First-principles data

According to HSE06, ordered Hf₀.₅Zr₁.₅Cu (P4mm) has a lowest optical phonon at the zone centre (negative if imaginary) of 67.64 cm⁻¹. At the r2SCAN level, MgIn2Te4 (I4/m) shows a lowest optical phonon at the zone centre (negative if imaginary) of 47.35 cm⁻¹. At the PET-OMat-S (machine-learned potential) level, WCoPt (Imm2) shows a lowest optical phonon at the zone centre (negative if imaginary) of 112.2 cm⁻¹. At the HSE06 level, AuIn2 (Fm-3m) (+1.6% uniaxial strain along [111]) shows a lowest optical phonon at the zone centre (negative if imaginary) of 111.6 cm⁻¹. At the PBEsol level, ordered Ga₀.₄Al₀.₆P (R3m) (at a pressure of 4 GPa) shows a lowest optical phonon at the zone centre (negative if imaginary) of 61.80 cm⁻¹, a mean electronic relative permittivity of 9.061, a long-wavelength refractive index (mean over directions) of 3.010 and a birefringence (extraordinary less ordinary index) of -0.017. According to r2SCAN, Bi2Se5 (Fdd2) has a lowest optical phonon at the zone centre (negative if imaginary) of 11.60 cm⁻¹. At the r2SCAN level, SrHfN₂ (P4/nmm) shows a lowest optical phonon at the zone centre (negative if imaginary) of 80.44 cm⁻¹, a mean lattice thermal conductivity at 300 K of 7.464 W/(m K), a lattice thermal conductivity across the c axis at 300 K of 7.890 W/(m K), a lattice thermal conductivity along the c axis at 300 K of 6.612 W/(m K) and a mean lattice thermal conductivity at 300 K with a single isotope of each element of 7.487 W/(m K). At the LDA+SOC level, polonium dioxide (PoO₂) (Fm3̄m) shows a lowest optical phonon at the zone centre (negative if imaginary) of 133.3 cm⁻¹. According to HSEsol, GaBP2 (P3m1) has a lowest optical phonon at the zone centre (negative if imaginary) of 72.37 cm⁻¹. At the r2SCAN level, zinc telluride (ZnTe) (under uniaxial strain of +1% in the [111] direction) shows a lowest optical phonon at the zone centre (negative if imaginary) of 172.7 cm⁻¹, a mean lattice thermal conductivity at 300 K of 18.04 W/(m K), a lattice thermal conductivity across the c axis at 300 K of 18.20 W/(m K), a lattice thermal conductivity along the c axis at 300 K of 17.73 W/(m K) and a mean lattice thermal conductivity at 300 K with a single isotope of each element of 18.78 W/(m K). In the lab, unstrained ZnTe (F-43m) shows a thermal conductivity of 18 W/(m K) (300 K). In the lab, unstrained ZnTe (cubic, F-43m) shows a thermal conductivity of 0.18 W/(cm K), or 18 W/(m K) (300 K). According to PBEsol, LiCuGa₂Se₄ (I4̄2m) (at the lattice parameters of LiCuAl₂Se₄) has a lowest optical phonon at the zone centre (negative if imaginary) of 65.54 cm⁻¹. At the HSE06 level, NiSi2 (Fm-3m) (-1% biaxial strain in the (001) plane) shows a lowest optical phonon at the zone centre (negative if imaginary) of 315.3 cm⁻¹.